Computed values

formula	symmetry	theory	shear modulus G [GPa]	Young modulus [GPa]	lab value
LiInSb4	Pnma	r2SCAN	12	30	-
aragonite-type LaBO3	-	r2SCAN	52	134	-
half-Heusler FeZrTe	-	PBEsol	82	209	-
CaLa4Ti4O15	P-3c1	PBEsol	81	210	-
HgGe3Si4As2	No. 164	r²SCAN+rVV10	27	66	-
Cs4FeWO8	P21/m	r²SCAN+U	11	28	-
K4OBr2	No. 139	r²SCAN+rVV10	10	25	-
Sr2HfTe4	No. 55	r²SCAN+rVV10	20	50	-
NaMn2Te3	No. 164	r2SCAN	21	53	-
TaGeSb	P4/nmm	PBEsol	89	220	-
Rh5Ga5Sb	No. 156	r²SCAN+rVV10	66	175	-
K11Bi5O12	No. 1	r²SCAN+rVV10	18	45	-
HgSe	No. 15	r²SCAN+D4	8	20	HgSe (F-43m): shear modulus = 14.8 GPa (isotropic average of measured elastic constants)
Mg2VO3	I4/mmm	r2SCAN	125	303	-
Zr3Ag	P63/mmc	r²SCAN+rVV10	25.5	70.5	-
Lu3Cu3Sb4	No. 220	r²SCAN+rVV10	58	144	-
ScZrTe6	No. 6	r²SCAN+D4	16	39	-
double perovskite Ba2MgUO6	-	r2SCAN	62	158	-
Ca2CrRe2O12	No. 15	r2SCAN	24	62	-
Ta3Rh3Sb4	No. 220	r2SCAN	37	102	-
ordered Ga1.5Al1.5O4	No. 2	r2SCAN	62	157	-
Cu2AuTaTe4	P-3m1	r²SCAN+rVV10	19	52	-
Zr2Se3	No. 148	r²SCAN+rVV10	45	112	-
TiMoC2	P63/mmc	r2SCAN	220	535	-
ordered Ga0.2Al0.8Sb	No. 160	r²SCAN+rVV10	33	82	-
Ti4As3	No. 220	PBEsol	82	207	-
Zr2CN	P63/mmc	PBEsol	178	432	-
YbMg2Nb6O11	No. 164	r2SCAN	93	241	-
BaCuF4	No. 140	r²SCAN+U	15	43	-
MoO(SO4)	No. 85	r²SCAN+U	46	115	-
Fe2Ni	I4/mmm	r2SCAN	41	114	-
CoAlO3	No. 148	r²SCAN+U+rVV10	162	405	-